crystal	space group	case	functional	remark	result	expt.
HfTa₂NbO₈ (010)	Imm2, #44	3.5 Å slab	DFT (PBE)	-	⟨d_NN⟩ 1.960 angstrom; vertical distance between the film's topmost and bottommost nuclei 2.520 angstrom; shortest interatomic distance d_min 1.922 angstrom	-
WMoO4Br4	Pm	sheet, 1 layer	rev-vdW-DF2	-	CBM depth below vacuum 6.00 eV	-
PbSnI6	R3	-	PET-OMAD-S+D3(BJ) (machine-learned potential)	-	V/N 36.7 Å³/atom	-
diaspore (HAlO₂)	-	(010)-oriented surface, 7.1 Å slab	HSE06@PBE	-	CBM depth below vacuum 2.21 eV	-
ordered Sb₂Se₀.₅Te₂.₅	P1, #1	Vac_Sb[0] defect (site 2 of 4), relative to the pure elements, supercell of 30 atoms	DFT (PBE)	-	formation energy E_f 1.53 eV	-
magnesium diselenite	Pbcn, #60	-	DFT-LDA	doubtful: it includes the strain energy of another functional's geometry	E_form -1.42 eV/atom	-
boron nitride	P-6m2, #187	C_N defect (site 1 of 2), site fraction 1/18	DFT-LDA	-	net magnetic moment of the simulation cell (spin only) 1 Bohr magnetons; largest single-site spin moment (m_max) 0.549 Bohr magnetons	-
NaI	Fm-3m	(110) surface, 11.3 Å film	HSE06 hybrid DFT	-	theoretical E_g 4.17 eV	bulk NaI (rock salt, Fm-3m): band gap = 5.9 eV (mostly low-temperature values)
Ti₂PtNiSi₂	Pmc2₁, #26	Vac_Si[0] defect (site 2 of 2), relative to the pure elements, supercell of 24 atoms	DFT (PBE)	-	formation energy E_f 3.09 eV	-
HfIrSi₂	Pmn2₁, #31	-	DFT (PBEsol)	doubtful: it includes the strain energy of another functional's geometry	E_form -0.71 eV/atom	-
3R-molybdenum disulphide	R3m, #160	atomically thin sheet, 2L	PBE+D3(BJ)	-	hole eff. mass (directional harmonic avg.) 0.961 m_0	-
vanadium diboride	-	slab model of the (11-20) surface, with a thickness of about 8 Å	r2SCAN meta-GGA	-	vacuum work function 5.24 eV	-
WMo₂S₃Se₃	Cm, #8	atomically thin sheet, 1-layer-thick film	DFT (PBE)	-	CBM effective mass 0.46 m_0	-
CdZnSi₂O₆	R3, #146	Vac_Si[0] defect (site 2 of 2), relative to the pure elements, supercell of 40 atoms	DFT (PBE)	doubtful: it includes the strain energy of another functional's geometry	formation energy E_f 13.01 eV	-
Cd₂ZnCl₆	P-3m1, #164	Ga_Cd defect, 25% Ga-doped	r²SCAN+D3(BJ)	-	net magnetic moment of the simulation cell (spin only) 1 Bohr magnetons; largest single-site spin moment (m_max) 0.439 Bohr magnetons	-
ordered Si₀.₅Ge₀.₅ (11-20)	P3m1, #156	slab thickness 6.0 Å, H-passivated	DFT-LDA	-	E_surf with the bulk solid and H₂ molecules as reference states 0.178 J/m^2	-
Heusler ScCu2In	Fm-3m	(110) surface, 6.8 Å film	DFT (PBE)	-	⟨d_NN⟩ 2.761 angstrom; vertical distance between the film's topmost and bottommost nuclei 4.672 angstrom; shortest interatomic distance d_min 2.751 angstrom	-
rutile molybdenum dioxide (100)	-	6.9 Å slab	MACE-MPA-0 (machine-learned potential)	-	γ_surf 1.15 J/m^2	-
cobalt(II) carbonate	R-3c, #167	In_Co defect, site fraction 1/8	DFT (PBE)	not the ground state	net magnetic moment of the simulation cell (spin only) 20 Bohr magnetons; largest single-site spin moment (m_max) 2.453 Bohr magnetons	-
SrAl2Si2	P-3m1	Zn substituting for Al, 1 in 12	PET-OMAD-S (machine-learned potential)	-	energy of substitution 0.43 eV	-
PbSn₃O₄	Pmm2, #25	-	PBE+D3(BJ)	-	V/N 18.1 Å³/atom	-
fcc cobalt (001)	-	5.2 Å slab	DFT (PBEsol)	-	vacuum work function 4.86 eV	Co (fcc, Fm-3m): work function = 5 eV
Ga4AlP2Sb3	P1	-	r2SCAN meta-GGA	-	theoretical E_g 0.80 eV	-
CsPbCl3	R3m	-	SevenNet-0+D3(BJ) (machine-learned potential)	-	V/N 36.6 Å³/atom	CsPbCl3 (Pm-3m): volume = 35.22 Å³/atom (diffraction)
InGa₂N₃	P6₃mc, #186	-	revPBE+D3	-	theoretical largest energy gap near the Fermi level 0.735 eV; theoretical energy separation between the highest filled and lowest empty states 0.735 eV	-
Pb4CdSTe4	Cm	neutral Te-on-Pb antisite (site 2 of 4), 30-atom cell, from the pure elements	PET-MAD-S 1.6 (machine-learned potential)	-	formation energy E_f 2.10 eV	-
cubic rubidium hexabromotellurate	-	Cs_Rb defect, site fraction 1/8	PET-MAD-S 1.6 (machine-learned potential)	-	energy of substitution -0.26 eV	-
V₂WGe₆ (001)	C222, #21	6.6 Å slab	DFT (PBE)	-	mean density of states in a window of roughly ±0.2 eV centred on E_F 1.200 states/eV per atom	-
Be₂Ir₄GaAl	R-3m, #166	Ge_Al defect, site fraction 1/4	DFT (PBEsol)	doubtful: the average over energy may be far from the value at the Fermi level itself, and can even change the other way	mean density of states in a window of roughly ±0.4 eV centred on E_F 0.245 states/eV per atom	-
Ru₂NiSi₆ (100)	Immm, #71	5.8 Å slab	SevenNet-l3i5 (machine-learned potential)	-	γ_surf 1.46 J/m^2	-
ordered Hf₀.₇₅Zr₀.₂₅S₃	-	atomically thin sheet	vdW-DF2	doubtful: it includes the strain energy of another functional's geometry	E_form -1.30 eV/atom	-
beta-gallium(II) selenide	P6₃/mmc, #194	atomically thin sheet, 1-layer-thick film	r2SCAN meta-GGA	-	ionization energy 6.15 eV	GaSe (P-6m2): ionisation energy = 5.4 eV (ultraviolet photoemission in ultrahigh vacuum)